Calculated properties

- Li$_{2}$TaNbO$_{6}$ (space group R$\bar{3}$): DFT (PBE) calculated E$_{g}$^dir 2.947 eV
- GaAlSb$_{2}$ (space group Cm): HSE06@PBE calculated E$_{g}$^dir 0.928 eV
- Pb$_{2}$TiSnO$_{6}$ (space group P4mm), -1.2% uniaxial strain along [001]: DFT-LDA calculated E$_{g}$^dir 2.394 eV
- Ga$_{4}$AlNP$_{4}$ (space group R3m): PBEsol0 calculated E$_{g}$^dir 1.544 eV
- Hg$_{2}$ZnS$_{3}$ (space group C2): PBE+D3 calculated E$_{g}$^dir 1.615 eV
- Mg$_{2}$ZnCl$_{6}$ (space group C2/m), -2% biaxial strain in the (001) plane: HSE06@PBE calculated E$_{g}$^dir 6.455 eV
- Sn2Si3O10 (space group C2), on the lattice of Ge2Si3O10: DFT (PBE) calculated E$_{g}$^dir 3.417 eV
- Ga$_{2}$AlAsSb$_{2}$ (space group Imm2), -3% biaxial strain in the (001) plane, other dimensions held: DFT (PBE) calculated E$_{g}$^dir 0.327 eV
- PbSe (space group F-43m): GW (G0W0@PBE) calculated E$_{g}$^dir 1.653 eV [lab value: PbSe (rocksalt, Fm-3m): smallest direct gap 0.29 eV (300 K)]
- Ti$_{2}$N$_{2}$O (space group Cmc2$_{1}$): r2SCAN meta-GGA calculated E$_{g}$^dir 2.543 eV
- Zr$_{3}$TiO$_{8}$ (space group Amm2): HSEsol calculated E$_{g}$^dir 4.353 eV
- strontium aluminum niobate (space group P4/mmm): r2SCAN+rVV10 calculated E$_{g}$^dir 1.462 eV
- PZT 50/50 (space group P4mm), +2.4% biaxial strain in the (110) plane: AM05 calculated E$_{g}$^dir 2.177 eV
- cubic lithium bismuthide (space group Fm$\bar{3}$m), +2.4% biaxial strain in the (001) plane: DFT (PBEsol) calculated E$_{g}$^dir 0.988 eV
- 2H-gallium phosphide, -0.8% biaxial strain in the (10-10) plane: PBE0@PBE calculated E$_{g}$^dir 2.634 eV [lab value: GaP (P63mc): band gap 2.19 eV (nanostructure, film, 10 K, photoluminescence excitation)]
- SnPBr (space group P3m1): DFT-LDA calculated E$_{g}$^dir 1.039 eV